Simulation summary

## rhombohedral Bi2Te3 (R-3m), sheet, 2 layers
r²SCAN+D3(BJ) results
cleaving energy: 0.32 J m⁻²

## Al3GaP4 (P-43m)
MS2 results
enthalpy of mixing ΔH$_{mix}$ from the F$\bar{4}$3m end members AlP and GaP: 0.325 meV/atom

## ordered Mo$_{0.5}$W$_{0.5}$O$_{2}$Cl$_{2}$ (Pm)
rev-vdW-DF2 results
remark: doubtful
orientationally averaged effective hole mass (harmonic average): 1.808 mₑ

## MgBe$_{2}$N$_{2}$ (P$\bar{3}$m1)
DFT (PBEsol) results
cell parameter a: 2.940 angstrom
lattice constant c: 5.065 angstrom
density: 3.081 g/cm³
mean nearest-neighbour (NN) spacing: 1.851 angstrom
average bond length from N to its 4 closest atoms: 1.767 angstrom
lab value: a = 2.955, c = 5.088 Å (diffraction)

## GeSi$_{5}$(100) surface (I$\bar{4}$m2), hydrogen-terminated film, 5.8 Å thick
DFT (PBE) results
electron affinity (EA): 3.18 eV

## wolframite-type ScTaO$_{4}$(001) surface, slab thickness = 7.7 Å
DFT-LDA results
theoretical band gap E$_{g}$: 2.87 eV

## TiWTaC$_{3}$ (Pm), neutral $\mathrm{V_{Ta}}$ defect (site 1 of 2), 24-site supercell
AM05 results
density of electronic states g(E) within roughly 0.4 eV on either side of the Fermi level: 0.334 states/eV per atom

## HfS$_{2}$ (P6$_{3}$mc), two-dimensional structure, 4-layer slab
r²SCAN+rVV10 results
theoretical smallest direct gap: 2.247 eV

## spinel Zn$_{2}$SnO$_{4}$, neutral $\mathrm{V_{O}}$ defect, 28-atom supercell, elemental reference states
PBE+D3 results
remark: doubtful: it includes the strain energy of another functional's geometry
E$_{form}$: 2.52 eV

## CrSiTe3 (R-3), sheet, 1 layer
DFT-LDA results
electron affinity (EA): 4.73 eV

## YScAl$_{2}$N$_{4}$(11$\bar{2}$0) surface (R$\bar{3}$m), slab thickness = 7.8 Å
DFT (PBEsol) results
mean nearest-neighbour (NN) spacing: 2.026 angstrom
distance between the top and bottom atomic planes of the slab: 6.826 angstrom
closest atom–atom distance: 1.928 angstrom

## Ag3In2BiO6 (C2/m), neutral O vacancy (site 2 of 2), 36-atom cell
DFT-LDA results
theoretical largest E$_{g}$ near the Fermi energy: 0.964 eV
theoretical energy gap between occupied and unoccupied states: 0.964 eV

## cubic WO$_{3}$, neutral $\mathrm{V_{O}}$ defect, 32-site supercell
r2SCAN meta-GGA results
remark: doubtful: the moment doesn't fit the electron count, so bands are partly filled on this k-mesh
net μ$_{spin}$ per cell: 0.667 Bohr magnetons
largest atomic spin magnetic moment: 0.161 Bohr magnetons

## ordered Zr$_{0.5}$Ti$_{0.5}$S$_{2}$ (P2$_{1}$/m), neutral $\mathrm{S_{i}}$ defect, 24-atom supercell, elemental reference states
DFT (PBEsol) results
E$_{form}$: 1.46 eV

## In5As4Sb (R3m)
PW91 results
theoretical energy gap between occupied and unoccupied states: 0.000 eV

## AgHF$_{2}$ (R$\bar{3}$m)
PET-MAD-S 1.6 (machine-learned potential) results
mean atomic volume: 13.8 Å³/atom

## ordered MoSeS$_{0.5}$Te$_{0.5}$, two-dimensional structure
HSE06 hybrid DFT results
remark: doubtful: it includes the strain energy of another functional's geometry
mixing energy relative to isostructural Mo$_{2}$S$_{3}$Te and Mo$_{2}$Se$_{3}$Te sheets: 1.418 meV/atom

## Pd$_{2}$InSb (P4/mmm), neutral $\mathrm{V_{Sb}}$ defect, 32-site supercell
DFT (PBEsol) results
average nearest-neighbor outward relaxation at the defect site: 0.022 angstrom
maximum host-atom displacement: 0.178 angstrom

## MnFe2 (P-3m1), (10-10) surface, 10.2 Å film
DFT (PBEsol) results
magnetization M: 1.87 μB per atom

## MoWCr2Si8 (P-1)
MACE-MPA-0 (machine-learned potential) results
E$_{form}$: -0.35 eV atom⁻¹

## chalcopyrite ZnSnP$_{2}$(110) surface, slab thickness = 5.9 Å
DFT-LDA results
mean nearest-neighbour (NN) spacing: 2.360 angstrom
distance between the top and bottom atomic planes of the slab: 4.375 angstrom
closest atom–atom distance: 2.300 angstrom

## ordered Cd$_{0.5}$Zn$_{0.5}$Cl$_{2}$ (C2/m), two-dimensional structure, 2-layer slab
DFT-LDA results
valence band maximum below the vacuum level: 8.08 eV

## ordered HfS$_{0.5}$SeTe$_{0.5}$ (P3m1), $\mathrm{Br_{S}}$ defect, biaxially strained by +1.2% in the ordered crystal's own (0001) plane, 1 out of 4
PBE+D3(BJ) results
ΔE$_{sub}$: 0.43 eV

## Sc$_{2}$InN$_{3}$ (C2/m)
DFT (PBE) results
cell parameter a: 16.75 angstrom
unit cell dimension b: 3.248 angstrom
lattice constant c: 5.587 angstrom
cell angle beta (conventional cell): 108.9 degrees